{"formula": "Cu5Al2Te7", "sg": "C2", "xc": "r2SCAN+rVV10", "V/N [Å^3/atom]": 26.0}
{"formula": "UHCl6", "sg": "P-1, triclinic", "xc": "r2SCAN+rVV10", "V/N [Å^3/atom]": 25.9}
{"formula": "manganese difluoride", "sg": "Pa-3, cubic", "lab value": "MnF2 (P42/mnm): volume = 13.11 Å³/atom (diffraction)", "xc": "r2SCAN+U", "V/N [Å^3/atom]": 12.0}
{"formula": "Ca2MgPt2Sn3", "sg": "Cm", "xc": "DFT-r2SCAN", "V/N [Å^3/atom]": 22.5}
{"formula": "RuMgScY", "sg": "P4mm, tetragonal", "xc": "DFT-r2SCAN", "V/N [Å^3/atom]": 22.1}
{"formula": "ZnZr2Sb", "sg": "P21/m, monoclinic", "xc": "DFT-r2SCAN", "V/N [Å^3/atom]": 20.7}
{"formula": "MgFe4P4O16", "sg": "P1, triclinic", "xc": "r2SCAN+U", "V/N [Å^3/atom]": 13.5}
{"formula": "GaRbO2", "sg": "I-42d, tetragonal", "xc": "DFT-r2SCAN", "V/N [Å^3/atom]": 16.2}
{"formula": "Rh3Ru3V2", "sg": "Pmmm, orthorhombic", "xc": "DFT-r2SCAN", "V/N [Å^3/atom]": 13.4}
{"formula": "CsTl2C2O6", "sg": "P-1, triclinic", "xc": "DFT-r2SCAN", "V/N [Å^3/atom]": 18.0}
{"formula": "BaCa2RuO5", "sg": "Immm", "xc": "DFT-r2SCAN", "V/N [Å^3/atom]": 13.9}
{"formula": "RhCoV2", "sg": "P4/mmm, tetragonal", "xc": "DFT-r2SCAN", "V/N [Å^3/atom]": 12.6}
{"formula": "GaIrNi", "sg": "P3m1, trigonal", "xc": "DFT-r2SCAN", "V/N [Å^3/atom]": 12.8}
{"formula": "ferroelectric LN", "lab value": "volume = 10.62 Å³/atom (293 K, diffraction)", "xc": "DFT-r2SCAN", "V/N [Å^3/atom]": 10.6}
{"formula": "HfNaCsO3", "sg": "Cmcm, orthorhombic", "xc": "DFT-r2SCAN", "V/N [Å^3/atom]": 17.4}
{"formula": "Au5Ag4Cu", "sg": "P4/mmm, tetragonal", "xc": "DFT-r2SCAN", "V/N [Å^3/atom]": 16.8}
{"formula": "Co2FeMn", "sg": "P4/mmm, tetragonal", "xc": "DFT-r2SCAN", "V/N [Å^3/atom]": 11.5}
{"formula": "ZnSc3O", "sg": "P63/m, hexagonal", "xc": "DFT-r2SCAN", "V/N [Å^3/atom]": 16.7}
{"formula": "Li4SrYb2P4", "sg": "Immm", "xc": "DFT-r2SCAN", "V/N [Å^3/atom]": 18.3}
{"formula": "Ir2Am2SrBa3O12", "sg": "P-4, tetragonal", "xc": "DFT-r2SCAN", "V/N [Å^3/atom]": 14.7}
{"formula": "C15H14N2O4", "sg": "C2/c, monoclinic", "xc": "r2SCAN+rVV10", "V/N [Å^3/atom]": 9.1}
{"formula": "NpBaCsO4", "sg": "I4mm, tetragonal", "xc": "r2SCAN+U", "V/N [Å^3/atom]": 19.7}
{"formula": "CsKN2O6", "sg": "C2/c, monoclinic", "xc": "DFT-r2SCAN", "V/N [Å^3/atom]": 18.5}
{"formula": "RuYb2B6", "sg": "Pbam, orthorhombic", "xc": "DFT-r2SCAN", "V/N [Å^3/atom]": 10.3}
{"formula": "Sn2AuZr6", "sg": "P-62m, hexagonal", "xc": "DFT-r2SCAN", "V/N [Å^3/atom]": 22.5}
{"formula": "NiZrTeO6", "sg": "P-31c", "xc": "r2SCAN+U", "V/N [Å^3/atom]": 11.7}
{"formula": "Te3Se", "sg": "C2/m", "xc": "r2SCAN+rVV10", "V/N [Å^3/atom]": 29.6}
{"formula": "Mn4CaSb12", "sg": "Im-3, cubic", "xc": "DFT-r2SCAN", "V/N [Å^3/atom]": 26.0}
{"formula": "Np2Li3NaSe6", "sg": "C2/m, monoclinic", "xc": "DFT-r2SCAN", "V/N [Å^3/atom]": 23.6}
{"formula": "Bi4Rh4Sr3", "sg": "I-43m, cubic", "xc": "r2SCAN+rVV10", "V/N [Å^3/atom]": 25.7}
{"formula": "CaSrCs2Br6", "sg": "Fm-3m, cubic", "xc": "r2SCAN+rVV10", "V/N [Å^3/atom]": 38.6}
{"formula": "C11H16O8", "sg": "P21, monoclinic", "xc": "r2SCAN+rVV10", "V/N [Å^3/atom]": 8.2}